NaInBiSb₃ [No. 62]
functional: r²SCAN
volume: 34 Å³/atom

KBiTe₂ [No. 166]
functional: r2SCAN+rVV10
volume: 36 Å³/atom

LuBiSe₂ [No. 166]
functional: r2SCAN+rVV10
volume: 29 Å³/atom

Ba₂PbHgO₆ [No. 12]
functional: r²SCAN
volume: 16 Å³/atom

Ge₃Si₃As [No. 62]
functional: r²SCAN
volume: 22 Å³/atom

zinc-blende BeO
functional: r2SCAN+rVV10
volume: 7 Å³/atom
observed: BeO (P63mc): volume 6.90 Å³/atom (diffraction)

V₂CAs [No. 194]
functional: r²SCAN
volume: 12 Å³/atom

RbLaCu₄O₈ [No. 50]
functional: HSE06
volume: 15 Å³/atom

NaLiBe₂As₂ [No. 129]
functional: r²SCAN
volume: 16 Å³/atom

CaPd₃O₆ [No. 65]
functional: HSE06
volume: 11 Å³/atom

TaGeAs [No. 129]
functional: r²SCAN
volume: 17 Å³/atom

Zr₃GeN₂ [No. 194]
functional: r²SCAN
volume: 14 Å³/atom

Ta₃AuAl₂C [No. 227]
functional: r²SCAN
volume: 15 Å³/atom

LiGa2PS2 [Cmc21]
functional: r2SCANh
volume: 20 Å³/atom

In₄TeSe₂ [No. 58]
functional: r2SCAN+rVV10
volume: 29 Å³/atom

SrNiAl3 [I4mm]
functional: r²SCAN
volume: 20 Å³/atom